{"compound": "TiSiC2", "space_group": "No. 186", "system": "-4.5% biaxial strain in the (10-10) plane, other dimensions held", "method": "MACE-MPA-0 (machine-learned potential)", "strain energy E_s [meV atom⁻¹]": 57.95, "average of the two in-plane principal stresses (tension taken as positive) [GPa]": -20.61}
{"compound": "YHfIrZn", "space_group": "No. 216", "method": "MACE-MPA-0 (machine-learned potential)", "longitudinal sound velocity v_l (polycrystalline) [km s⁻¹]": 3.606, "v_t (polycrystal) [km s⁻¹]": 1.358, "elastic Debye temperature θ_D [K]": 170.7}
{"compound": "MnFePt2Ni4", "space_group": "No. 21", "method": "GGA-PBEsol", "magnetic moment [Bohr magnetons per atom]": 1.08}
{"compound": "La5YAl2C2", "space_group": "No. 139", "method": "SCAN+rVV10", "electronic DOS in a window of about ±0.4 eV centered on the Fermi energy [states/eV per atom]": 0.631}
{"compound": "A15 Mo3Al", "space_group": "No. 223", "method": "HISS", "electronic DOS in a window of about ±0.2 eV centered on the Fermi energy [states/eV per atom]": 0.354}
{"compound": "CsLiCu2Br4", "space_group": "No. 23", "method": "r²SCAN", "computed bandgap [eV]": 2.63}
{"compound": "Cd3HgTl4Cl4", "space_group": "No. 121", "system": "-1.2% biaxial strain in the (001) plane", "method": "r2SCAN+SOC", "electronic DOS in a window of about ±0.4 eV centered on the Fermi energy [states/eV per atom]": 0.110}
{"compound": "SiO2", "space_group": "P21", "system": "at 4 GPa", "method": "HSE06+BSE", "binding energy of the lowest Q = 0 exciton [eV]": 1.132, "index of refraction n at a wavelength of 589 nm accounting for electron-hole attraction": 1.602, "experiment": "SiO2 (amorphous, fused silica) at ambient pressure: refractive index = 1.55 (at 200 nm); SiO2 (α-quartz, P3121) at ambient pressure: exciton binding energy = 0.6 eV (single crystal, approximate, absorption edge minus first exciton peak)"}
{"compound": "TiNiCo5", "space_group": "No. 123", "method": "GGA-PBEsol", "wavenumber of the lowest-lying optical phonon at the Brillouin zone centre (negative if imaginary) [1/cm]": 120.8}
{"compound": "Ba4PtPd", "space_group": "No. 12", "method": "optB88-vdW", "E_form [eV per atom]": -0.59}
{"compound": "AlB2P2As", "space_group": "No. 119", "system": "+3% biaxial strain in the (100) plane", "method": "GGA-PBEsol", "average volume per atom [Å³ per atom]": 15.7}
{"compound": "Zr2PtS6", "space_group": "No. 164", "system": "+2% uniaxial strain along [1-100]", "method": "LDA", "computed lowest direct bandgap [eV]": 1.135}
{"compound": "GdAgGa2Al", "space_group": "I-4m2", "method": "HSE", "K_0 [GPa]": 85}
{"compound": "RaPtBr6", "space_group": "R-3m", "method": "SCAN", "m_h* (harmonic average over directions) [m₀]": 1.327}
{"compound": "SiGe", "space_group": "R-3m", "method": "LDA", "average volume per atom [Å³ per atom]": 20.6}
{"compound": "SrO3", "space_group": "Aea2", "method": "r²SCAN", "average volume per atom [Å³ per atom]": 14.3}
{"compound": "RhSn2", "space_group": "No. 225", "system": "+2% biaxial strain in the (001) plane, other dimensions held", "method": "r²SCAN", "remark": "without LO-TO splitting", "top zone-centre optical mode [1/cm]": 144}
{"compound": "Mg2OS", "space_group": "No. 59", "system": "at 2 GPa", "method": "r²SCAN", "remark": "without LO-TO splitting", "top zone-centre optical mode [1/cm]": 636}
{"compound": "CdZn2S3", "space_group": "No. 119", "system": "+1.5% biaxial strain in the (001) plane", "method": "SCAN", "computed bandgap [eV]": 2.07}
{"compound": "AuAgCu2", "space_group": "No. 139", "method": "PET-MAD-S 1.6 (machine-learned potential)", "E_form [eV per atom]": 0.02}
{"compound": "TiNiSb", "space_group": "No. 186", "method": "PET-OMat-S (machine-learned potential)", "isotropic shear modulus μ (Hill approximation) [GPa]": 56.32, "E_VRH [GPa]": 145.5, "elastic modulus C11 [GPa]": 222.0, "elastic modulus C12 [GPa]": 119.4, "elastic modulus C13 [GPa]": 65.75, "elastic modulus C33 [GPa]": 145.7}
{"compound": "3R-MoSe2", "method": "rev-vdW-DF2", "remark": "without LO-TO splitting", "top zone-centre optical mode [1/cm]": 342, "experiment": "MoSe2 (2H, P63/mmc): highest zone-centre phonon = 353 cm⁻¹ (few layers, film, 2 layers, 300 K, confocal Raman)"}
{"compound": "Sc2PdAl6", "space_group": "P-3m1", "method": "GGA-PBEsol", "electronic DOS in a window of about ±0.2 eV centered on the Fermi energy [states/eV per atom]": 0.491, "isotropic shear modulus μ (Hill approximation) [GPa]": 36.68, "E_VRH [GPa]": 97.52, "elastic modulus C11 [GPa]": 167.2, "elastic modulus C12 [GPa]": 52.17, "elastic modulus C13 [GPa]": 74.03}
{"compound": "In3BAs4", "space_group": "No. 25", "method": "r²SCAN", "remark": "doubtful: the gap is so narrow that the bands may be crossed or inverted", "computed lowest direct bandgap [eV]": 0.051}
{"compound": "LuZr3N4", "space_group": "No. 221", "method": "GGA-PBEsol", "electronic DOS in a window of about ±0.2 eV centered on the Fermi energy [states/eV per atom]": 0.281, "isotropic shear modulus μ (Hill approximation) [GPa]": 169.5, "E_VRH [GPa]": 415.0, "elastic modulus C11 [GPa]": 540.5, "elastic modulus C12 [GPa]": 105.8, "elastic modulus C44 [GPa]": 143.5}
{"compound": "Ni4NbV3", "space_group": "No. 139", "method": "SevenNet-0 (machine-learned potential)", "isotropic shear modulus μ (Hill approximation) [GPa]": 43.19, "E_VRH [GPa]": 120.6, "elastic modulus C11 [GPa]": 239.8, "elastic modulus C12 [GPa]": 160.9, "elastic modulus C13 [GPa]": 163.6, "elastic modulus C33 [GPa]": 303.9}
{"compound": "VCu5", "space_group": "No. 65", "method": "MACE-MPA-0 (machine-learned potential)", "remark": "not the ground state", "E_form [eV per atom]": 0.13}
{"compound": "BaLaCuO4", "space_group": "I4mm", "method": "MS1", "E_form [eV per atom]": -2.31}
{"compound": "SnGe4", "space_group": "R3m", "system": "+1.6% uniaxial strain along [0001], other dimensions held", "method": "PET-OMat-S (machine-learned potential)", "wavenumber of the lowest-lying optical phonon at the Brillouin zone centre (negative if imaginary) [1/cm]": 35.45}
{"compound": "TaMoVCrC2", "space_group": "P4mm", "system": "+2% uniaxial strain along [110], other dimensions held", "method": "PET-OMat-S (machine-learned potential)", "remark": "without LO-TO splitting", "top zone-centre optical mode [1/cm]": 652}
{"compound": "Na2Mg2AsSb", "space_group": "No. 99", "method": "B1WC", "computed bandgap [eV]": 1.55}
{"compound": "Al2BPAs2", "space_group": "No. 156", "system": "at 12 GPa", "method": "revM11", "computed bandgap [eV]": 5.39}